Computed values

According to DFT (r2SCAN), trigonal Cd2SeTe [P3m1] (at 2 GPa) has a volume of 30.5 Å³ per atom.
According to DFT-PBE, cubic AuAgGa2 [Fm-3m] (at 12 GPa) has a volume of 16.1 Å³ per atom.
At the WC level, trigonal LiAg [P3m1] shows a volume of 16.9 Å³ per atom. In experiments on LiAg (Pm-3m), the volume is 15.90 Å³/atom (diffraction).
At the SevenNet-0 (machine-learned potential) level, monoclinic Pb4SSeTe2 [C2/m] shows a volume of 32.0 Å³ per atom.
According to DFT-PBE, Zr2V3Fe9P7 [P-6] has a volume of 12.3 Å³ per atom.
At the PET-OMat-S (machine-learned potential) level, tetragonal LaSc [P4/mmm] (+1% biaxial strain in the (001) plane) shows a volume of 30.9 Å³ per atom.
According to DFT (r2SCAN), rhombohedral Hf2ZrGe2O10 [R3m] has a volume of 10.1 Å³ per atom.
According to DFT (r2SCAN), cubic BaZrO3 (-2.4% uniaxial strain along [110]) has a volume of 14.8 Å³ per atom. Measurements on unstrained BaZrO3 (Pm-3m) find a volume of 14.73 Å³/atom (diffraction).
At the rev-vdW-DF2 level, monoclinic CrPtTe4 [P2/m] (at 2 GPa) shows a volume of 24.6 Å³ per atom.
According to DFT-PBEsol, tetragonal WCrO6 [P4/mmm] has a volume of 12.8 Å³ per atom.
At the DFT-PBE level, monoclinic TaNb2N3 [Cm] (-1.5% biaxial strain in the (001) plane) shows a volume of 10.7 Å³ per atom.
At the RPBE level, monoclinic HfZr3C4 [C2/m] (-1.5% biaxial strain in the (010) plane) shows a volume of 12.8 Å³ per atom.
According to DFT-PBEsol, Li2VBiO6 [R3] has a volume of 11.0 Å³ per atom.
According to MACE-MPA-0 (machine-learned potential), Ti4In2CN [P-3m1] (+3% uniaxial strain along [11-20]) has a volume of 15.2 Å³ per atom.
At the PET-OMat-S (machine-learned potential) level, hexagonal MnS [P6_3/mmc] (at 9 GPa) shows a volume of 12.6 Å³ per atom. In experiments on MnS (F-43m) at ambient pressure, the volume is 21.95 Å³/atom (diffraction).
According to r2SCAN+rVV10, trigonal SnGe3 [P3m1] has a volume of 25.5 Å³ per atom.
At the DFT-PBEsol level, tetragonal AgTlI2 [I4/mcm] (-1% biaxial strain in the (001) plane) shows a volume of 31.5 Å³ per atom. Experimentally, unstrained AgTlI2 (I4/mcm) has a volume of 33.30 Å³/atom (diffraction).
At the MACE-MPA-0 (machine-learned potential) level, orthorhombic CaSeO4 [Cmcm] shows a volume of 14.7 Å³ per atom.
At the DFT-PBE level, In3PAs2 [P3m1] shows a volume of 28.5 Å³ per atom.
At the DFT (r2SCAN) level, tetragonal AgTe2Se [I4/mmm] (-1.5% uniaxial strain along [001]) shows a volume of 25.7 Å³ per atom.
At the DFT-PBEsol level, rhombohedral In2NAs [R3m] shows a volume of 21.2 Å³ per atom.
At the MACE-MPA-0+D3(BJ) (machine-learned potential) level, monoclinic Y2Sc3N5 [C2/m] (+0.75% biaxial strain in the (001) plane) shows a volume of 12.8 Å³ per atom.
At the DFT-PBEsol level, monoclinic CdHg2S3 [Cm] (-2% biaxial strain in the (100) plane) shows a volume of 24.8 Å³ per atom.
According to PET-MAD-S 1.6 (machine-learned potential), monoclinic Al5PAs2Sb2 [Cm] (-1.2% uniaxial strain along [001]) has a volume of 24.7 Å³ per atom.